Simulation summary

In experiments on Al0.25Ga0.75As (alloy, F-43m), the band gap is 1.81 eV (film, 300 K, direct, reflectivity). DFT-PBEsol gives monoclinic ordered Al0.25Ga0.75As(010) in Cm (4.0 Å film) a calculated VBM–CBM gap of 1.86 eV.
PBE+D4 gives trigonal In2NAs(11-20) in P3m1 (3.9 Å film) a calculated VBM–CBM gap of 1.42 eV.
As measured, Na4SnS4 (tetragonal, second modification) has a band gap of 3.25 eV. DFT-PBE gives tetragonal Na4SnS4 (sodium tetrathiostannate) in P-42_1c a calculated VBM–CBM gap of 2.08 eV.
HSE06@PBE predicts that orthorhombic Ga2Al2PN3(110) in Fmm2 (4.8 Å film) has a calculated VBM–CBM gap of 1.81 eV.
HSE06@PBE predicts that monoclinic In6Se5S in Cm has a calculated VBM–CBM gap of 0.96 eV.
When bulk NaBr (NaCl structure, Fm-3m) is measured, the band gap is 7.5 eV (approximate value). HSE06@PBE predicts that B1 sodium bromide(110) (8.4 Å film) has a calculated VBM–CBM gap of 4.83 eV.
DFT-r2SCAN gives a (110) thin film of Li (lithium) (about 11 Å thick, with Mg for the outermost Li) a calculated VBM–CBM gap of 0.00 eV.
As measured, MoSSe (P3m1) has an optical gap of 1.78 eV (film, 1 layer, 0 K, photoluminescence of the neutral exciton). SCAN predicts that bulk Janus 3R-MoSSe has a calculated VBM–CBM gap of 0.78 eV.